Calculated properties

Within LDA+SOC, PtRh5 in P-62m is found to have a density of electronic states g(E) within roughly 0.2 eV on either side of the Fermi level of 1.781 states/eV per atom. TaMoNb4W6 in I4/mmm was studied in PET-MAD-S 1.6 (machine-learned potential), where its transverse sound velocity v_t of the polycrystalline aggregate equals 2.155 km s⁻¹ and its Debye characteristic temperature from elastic data equals 281.1 K. Within HISS, LiSrZnF6 in P312 ((0001) in-plane biaxial strain of +1.5%) (remark: without LO-TO splitting) is found to have a highest-frequency Γ mode without LO–TO splitting of 442 cm^-1. Within GGA-PBEsol, brownmillerite Sr2In2O5 (+0.8% strain applied along the [100] axis) is found to have a mean atomic volume of 15.5 Å3/atom. Measurements on unstrained Sr2In2O5 (Ima2) find a volume of 15.46 Å³/atom (diffraction). Zn4SeS2Te in Cm (+3.6% strain applied along the [100] axis) was studied in r2SCAN+D4, where its calculated energy gap equals 1.10 eV. AuCu2SbS4 in I-42m was studied in HSEsol (remark: doubtful), where its calculated energy gap equals 0.47 eV. MoP in P-6m2 (+1.5% shear strain between [11-20] and [1-100]) was studied in HSE (remark: without LO-TO splitting), where its highest-frequency Γ mode without LO–TO splitting equals 424 cm^-1. Experimentally, unstrained MoP (P-6m2) has a highest zone-centre phonon of 409 cm⁻¹ (single crystal, Raman at room temperature). Cd2MnS3 in P63mc was studied in vdW-DF-cx (remark: not the ground state), where its harmonic mean of the directional hole effective masses equals 0.552 mₑ and its maximum local spin moment equals 4.636 μ_B. VIrSi in F-43m was studied in HSE, where its lowest zone-center optical phonon frequency (negative if imaginary) equals 260.1 cm^-1. Al4SnSiSe2 in I-4 was studied in r2SCAN+D3(BJ), where its effective mass of electrons equals 0.35 mₑ. Within r²SCAN, TiAg5 in P4/mmm (lattice fixed to that of HfAg5) is found to have a ⟨d_NN⟩ of 2.922 Å and a mean bond length between the Ti site and its 12 nearest neighbours of 2.930 Å. Within DD-r2SCANH, CaPb2WO6 in C2/m is found to have a calculated energy gap of 3.55 eV. Within AM05, Nb4Ru3Al in P4/mmm is found to have a mean atomic volume of 15.8 Å3/atom. Nb2Mn3Ge in R-3m was studied in HSE, where its calculated energy gap equals 0.00 eV. Within r²SCAN, BaPdCuSi in R3m is found to have a resistivity ρ at 300 K of 22.2 μΩ-cm. Within GGA-PBEsol, CrPt5 in P4/mmm is found to have an elastic tensor component C13 of 216.1 GPa, an elastic tensor component C33 of 399.2 GPa, an elastic tensor component C44 of 89.27 GPa, a maximum local spin moment of 0.380 μ_B, an isotropic Poisson ratio (VRH) of 0.345 and a polycrystalline P-wave velocity of 4.600 km s⁻¹. Within GGA-PBEsol, VMo in Fd-3m is found to have a density of electronic states g(E) within roughly 0.2 eV on either side of the Fermi level of 0.794 states/eV per atom and a mean Fermi speed of 5.596 10⁵ m/s. Ta2W2Nb in I4mm was studied in GGA-PBEsol, where its elastic tensor component C33 equals 355.6 GPa, its elastic tensor component C44 equals 54.51 GPa, its free-carrier plasma energy averaged over all directions equals 7.342 eV, its in-plane Drude plasma frequency equals 7.766 eV, its c-axis Drude plasma frequency equals 6.410 eV and its bulk resistivity × MFP, directional mean equals 6.386 10⁻¹⁶ Ω m². Within r²SCAN, CsLiZrBr4Cl2 in C2 (remark: doubtful) is found to have a harmonic mean of the directional hole effective masses of 7.074 mₑ. CrTaF6 in Fm-3m was studied in PET-OMat-S (machine-learned potential), where its lowest zone-center optical phonon frequency (negative if imaginary) equals -67.85 cm^-1. Within GGA-PBEsol, Nb3IrPd2 in P4/mmm is found to have a density of electronic states g(E) within roughly 0.2 eV on either side of the Fermi level of 0.764 states/eV per atom, a Hill shear modulus of 92.07 GPa, an E_Hill of 243.9 GPa, an elastic tensor component C11 of 409.4 GPa, an elastic tensor component C12 of 111.6 GPa and an elastic tensor component C13 of 165.8 GPa. AuInSn in F-43m was studied in N12, where its density of electronic states g(E) within roughly 0.2 eV on either side of the Fermi level equals 0.364 states/eV per atom and its mean Fermi speed equals 10.72 10⁵ m/s. K2AlTlTe4 in I-42m was studied in r2SCAN+D3(BJ), where its harmonic mean of the directional hole effective masses equals 0.659 mₑ and its excess enthalpy over a mechanical mixture of I4/mcm KTlTe2 and I4/mcm KAlTe2 equals 7.608 meV per atom. Within r2SCAN+D3(BJ), Na2RaSnSe4 in I-42m is found to have an effective mass of electrons of 0.28 mₑ.